Calculated properties

Compound; Symmetry; System; Theory; Remark; Result; observed
Pt₂MgSi₂; Cmcm, no. 63; -; HSE06; doubtful: it includes the strain energy of another functional's geometry; heat of formation -0.80 eV per atom; -
Au₅Cr; Cmmm, no. 65; uniaxial strain ε = -2.4% along [010]; TM; -; magnetic moment per atom 0.70 μ_B/atom; -
Co2B; I4/mcm; -; r2SCAN; -; "electronic DOS in a window of about ±0.2 eV centered on the Fermi energy 0.557 states/eV per atom; DOS spin polarization near EF -63.97 %; maximum site-projected spin moment 1.452 μ_B"; ordered moment = 0.8 μB (tetragonal CuAl2-type, for Co)
RbAgHgS2; I-4m2; -; PBEsol; doubtful: the gap is so narrow that the bands may be inverted; reciprocal of the direction-averaged inverse hole effective mass 1.849 m_e; -
ZrSi3C4; Amm2; -; HSE06; -; theoretical smallest valence-to-conduction band gap at the same k-point 2.479 eV; -
double perovskite CoFeLa₂O₆; R3̄, no. 148; uniaxial strain ε = -1.5% along [0001]; BLYP; -; magnetic moment per atom 0.50 μ_B/atom; -
Cu₄IrTa; F4̄3m, no. 216; -; LDA; without LO-TO splitting; ω_max(Γ) 429 cm^-1; -
laitakarite (Bi₄Se₃); R3̄m, no. 166; uniaxial strain ε = -2.4% along [0001]; HSE06+D3(BJ); -; "elastic strain energy 1.987 meV per atom; axial stress under uniaxial loading (tensile positive) -0.942 GPa"; -
Zr2PdMn3Al2; P3m1; -1.6% biaxial strain in the (10-10) plane; HSE06; -; theoretical energy band gap 0.00 eV; -
orthorhombic CuGeO3; Pmma; -; HSE06+D3(BJ); -; maximum site-projected spin moment 0.752 μ_B; -
Ni₃Co₃Mo₂; P6̄m2, no. 187; -; PET-OMat-S (machine-learned potential); -; minimum optical phonon frequency ω_min at the Γ point (imaginary modes negative) 125.9 cm^-1; -
Pd3Fe7; C2/m; spins alternating (010) planes; HSEsol; -; theoretical energy band gap 0.00 eV; -
CdH2F4; Fddd; -; HSE06; -; heat of formation -1.95 eV per atom; -
Cu₂LuO₄; I4₁/a, no. 88; uniaxial strain ε = +2% along [001]; PBEsol+DMFT; -; "maximum long-time d-shell magnetic moment in the paramagnetic phase 0.322 μ_B; largest equal-time local magnetic moment of any d shell 0.863 μ_B; mass enhancement m*/m 2.029"; -
Zr2AuGa3; R-3m; -; r2SCAN; -; cell volume per atom 17.4 Å^3/atom; -
Sc₂OIBr; C2/m, no. 12; -; rev-vdW-DF2; -; heat of formation -2.21 eV per atom; -
Sn4Ge4SeSTe6; P-1; +2.4% biaxial strain in the (001) plane, other dimensions held; r2SCAN; -; "elastic strain energy 11.74 meV per atom; average in-plane normal stress (+ tensile, − compressive) 2.709 GPa"; -
PbCaZnS3; Cmcm; -; HLE16; -; average electron effective mass 0.66 m_e; -
MoBr₃; Pm3̄m, no. 221; -; HSE06; "not the ground state; doubtful: the result may owe much to the strain of another method's geometry"; maximum site-projected spin moment 2.451 μ_B; -
MoTi₂Te₆; P6̄m2, no. 187; -; PBE0-1/3; doubtful: the step to a band edge, which was taken from another method's bands, may not hold here; theoretical energy band gap 1.31 eV; -
Mg₂BaP₂O₈; P3̄, no. 147; under biaxial strain of -3% in the (0001) plane, other dimensions fixed; TASK; -; theoretical smallest valence-to-conduction band gap at the same k-point 8.130 eV; -
CuGaInO₄; R3m, no. 160; -; HSE06; doubtful; theoretical energy band gap 1.07 eV; -
Cr₃HfC₂N₂; R3̄m, no. 166; -; PBEsol; not the ground state; minimum optical phonon frequency ω_min at the Γ point (imaginary modes negative) 71.93 cm^-1; -
NpP; Fm3̄m, no. 225; -; MACE-MPA-0 (machine-learned potential); -; cell volume per atom 22.1 Å^3/atom; -